* NbF5 (C2/m): r²SCAN cell volume per atom 14.4 Å³ per atom [experiment: volume = 14.72 Å³/atom (diffraction)]
* MgAl2O4 spinel (Fd-3m): HSEsol computed band gap 7.26 eV
* K3Ta2AsSe11 (Cc): BEEF-vdW ΔE_f -0.73 eV atom⁻¹
* Ni2TiSn (Fm-3m): revPBE+D3 net magnetization 0.00 μB/atom
* rhombohedral perovskite CsGeCl3: GGA-PBE ΔE_f -1.40 eV atom⁻¹
* chalcopyrite CdSnAs2 (I-42d): OFR2 rigidity modulus μ of the isotropic aggregate 24.8 GPa, isotropic modulus of elasticity E 65.1 GPa, Poisson's ratio of a randomly oriented polycrystal 0.314, C11 79.7 GPa, C12 47.7 GPa, C13 48.0 GPa [experiment: Young's modulus = 75 GPa]
* Lu2O3 (Ia-3): vdW-DF3-opt2 rigidity modulus μ of the isotropic aggregate 70.7 GPa, isotropic modulus of elasticity E 185 GPa, Poisson's ratio of a randomly oriented polycrystal 0.304, C11 237 GPa, C12 118 GPa, C13 118 GPa [experiment: shear modulus = 69.31 GPa (Mn2O3 type, polycrystal, 293 K, 96% dense, resonance), Young's modulus = 200 GPa (ceramic), Poisson's ratio = 0.287 (polycrystal, 95.7% dense, 293 K, sonic resonance)]
* LiSrAlF6 (P-31c): BLYP C33 94.0 GPa, C44 38.9 GPa, C66 29.8 GPa
* chalcopyrite TlCuSe2: optB86b-vdW ΔE_f -0.18 eV atom⁻¹ [experiment: formation enthalpy = -98 kJ/mol (at 298 K, by electromotive force measurements)]
* L21 Rh2MnSn: RPBE cell volume per atom 15.9 Å³ per atom [experiment: volume = 15.27 Å³/atom (diffraction)]
* ZrSnS3 (Pnma): HSEsol ΔE_f -1.25 eV atom⁻¹
* W5Si3-type Cr5Si3: PBE0 cell parameter a 9.608 Å, lattice parameter c 4.686 Å [experiment: a = 9.17, c = 4.636 Å (tetragonal, X-ray diffraction)]
* cubic Cs2AgBiCl6: GGA-PBEsol cell volume per atom 30.4 Å³ per atom [experiment: volume = 31.43 Å³/atom (293 K, diffraction)]
* KTP-type TlTiO(PO4): revPBE+D3 (remark: D3 may have made this false) cell volume per atom 14.3 Å³ per atom [experiment: volume = 13.72 Å³/atom (293 K, diffraction)]
* matlockite-type SrClF (P4/nmm): B3LYP computed band gap 7.68 eV
* hexagonal YMnO3 (P6_3cm): GGA-PBEsol net magnetization 0.27 μB/atom [experiment: YMnO3 (hexagonal, P63cm): saturation moment per atom = 0.04 μB (in a saturating field, average per Mn over oxygen-deficient strained film on Al2O3 with coexisting ferromagnetic and antiferromagnetic regions, SQUID magnetometry)]